compound	space group	case	method	result	experiment
monoclinic CdMnS2	Cm, monoclinic	-	HSE06	calculated bandgap 2.64 eV	Mn0.5Cd0.5S (alloy): optical gap 2.24 eV (powder, direct-gap plot, (αhν)^2, diffuse reflectance Tauc plot)
monoclinic Pt2S4Te2Zr	C2/m, monoclinic	-	r2SCAN	lattice constant a 18.57 angstrom; unit-cell parameter b 3.621 angstrom; c-axis length 6.589 angstrom; ρ_calc 6.497 g cm⁻³; mean nearest-neighbour distance 2.498 angstrom; ∠(a, c) of the conventional cell 93.73 °	-
rhombohedral AlCo4Ga3	R-3m, rhombohedral	-	optB86b-vdW	electronic density of states near the Fermi level (within about 0.2 eV) 0.651 states/eV per atom	-
tetragonal Li8Pt	I4/mmm, tetragonal	(001)-plane biaxial strain: -1.2%	r2SCAN	ρ_calc 2.764 g cm⁻³; mean nearest-neighbour distance 2.624 angstrom	-
monoclinic GdKSSe	P2/m, monoclinic	-	r2SCAN	polycrystalline transverse sound velocity 2.442 km s⁻¹; Debye temperature ΘD from the average sound velocity 264.8 K	-
tetragonal Ni2Si3	P-4c2, tetragonal	-	r2SCAN	formation energy -0.11 eV atom⁻¹	-
tetragonal AuIn3N4Sr4	I4mm, tetragonal	(001)-plane biaxial strain: -0.75%	HSE06	electronic density of states near the Fermi level (within about 0.4 eV) 0.186 states/eV per atom	-
WS2	-	sheet	LDA	ionisation energy 5.93 eV	-
NiGeO3	R-3	-	r2SCAN	cell volume per atom 9.6 Å³ per atom	-
Ge-III	-	(001)-plane biaxial strain: +1%	HSE06	lattice constant a 5.995 angstrom; c-axis length 6.992 angstrom; ρ_calc 5.759 g cm⁻³; mean nearest-neighbour distance 2.497 angstrom; shortest Ge–neighbor distance in the first coordination shell 2.497 angstrom; largest Ge–ligand distance in the first coordination shell 2.516 angstrom	Ge (γ, tP12, P43212): density 5880 kg/m³, or 5.88 g/cm³ (metastable, decompressed from high pressure); unstrained Ge (ST12 tetragonal (Ge-III), P43212): a = 5.933, c = 6.98 Å (powder XRD)
Pu2SOF2	P-4m2	-	HSE06	maximum local spin moment 4.580 μB	-
orthorhombic AsCrSe	Pca2_1, orthorhombic	90° spin spiral	HSE06	net spin moment 0.00 Bohr magnetons per atom	-